Formula  Symmetry  Case  measured  Functional  Remark  Volume [Å³/atom]
cubic Zr₃MnO  Pm3̄m  -  -  HSE06  -  17.6
tetragonal MgZn₄Se₂Te₃  I4̄m2  -2.4% [001] uniaxial strain  -  r2SCAN  -  26.7
tetragonal LaRhBN  P4/nmm  -  -  r2SCAN+rVV10  -  13.9
Ta2Nb2S7Se  P3m1  -  -  r2SCAN+rVV10  -  19.8
CaO  F-43m  -  CaO (Fm-3m): volume = 13.91 Å³/atom (diffraction)  PBEsol  -  17.5
rhombohedral HgZnTe₂  R3m  -  -  LAK  -  33.9
monoclinic Ta₄CN₃  P2/m  -  -  PBEsol  -  10.5
rhombohedral AuAg  R3̄m  -  -  EAM (force field)  -  16.8
orthorhombic TaNbBi₂  Pmm2  biaxially strained by +1% in the (010) plane  -  HSE06  -  22.6
Ti4In2CO  P-3m1  -  -  SOGGA  -  14.3
Zr3S2Se2Te2  P3m1  -  -  r2SCAN+rVV10  -  26.4
tetragonal PtTe₃  P4/mmm  -  -  PET-OMAD-S (machine-learned potential)  -  25.1
2H-SnS2  P-3m1  at 4.5 GPa  -  r2SCAN+D3(BJ)  -  20.7
monoclinic potassium bisulfide (KHS)  P2₁/m  biaxially strained by -2.4% in the (001) plane  -  LDA  doubtful: it relaxed to a cell whose proportions differ from the given one's by over 8%  19.7
WMo6  R-3m  -  -  HSE06  -  15.5
rock-salt NaCl  -  -  volume = 22.43 Å³/atom (diffraction)  PBEsol  -  22.1